Computed values

Compound; Symmetry; Case; Functional; Result; observed
As3CsMgZn3; Pmm2; -; HSE06; theoretical smallest direct gap 1.051 eV; -
Au2LaSi2; I4/mmm; -; HISS+SOC; average volume per atom 19.2 Å³ per atom; volume 19.15 Å³/atom (diffraction)
GaZn3Zr2; Pmm2; -; PBEsol; "longitudinal sound speed in the polycrystalline material 5.586 km s⁻¹; aggregate shear-wave velocity VS 3.350 km s⁻¹; Debye temperature (elastic) 432.1 K"; -
AsC2Hf4Sn; P-6m2; -; LDA; formation energy -0.98 eV/atom; -
Au3Cr; Pm-3m; -; LDA; average volume per atom 16.2 Å³ per atom; -
Sn2O3; C2/m; +1% biaxial strain in the (001) plane; LDA; average volume per atom 14.9 Å³ per atom; -
CsAgPo; P4/nmm; +2% biaxial strain in the (001) plane; HSE06; "cell parameter a 5.299 Å; lattice constant c 8.466 Å; density ρ 6.283 g/cm³; average nearest-neighbor distance ⟨dNN⟩ 3.311 Å; smallest first-neighbour distance of silver 3.061 Å; d_max from Ag to its first coordination shell 3.061 Å"; -
CuLaPdZn; R3m; -3.6% isotropic strain within the (11-20) plane; PET-OMat-S (machine-learned potential); "E_strain 19.92 meV per atom; mean in-plane stress (negative in compression) -4.568 GPa"; -